DFT results

Pd3PtAu2 (P4/mmm) / r2SCAN meta-GGA / volume 15.8 Å^3/atom
orthorhombic Bi2 Nb2 O9 Pb1 (#36) / r2SCAN meta-GGA / volume 14.1 Å^3/atom [experiment: volume = 13.76 Å³/atom (diffraction)]
triclinic Ta2 V4 W5 (#2) / r2SCAN meta-GGA / volume 15.3 Å^3/atom
orthorhombic Ag5 Al6 La3 (#59) / r2SCAN meta-GGA / volume 21.2 Å^3/atom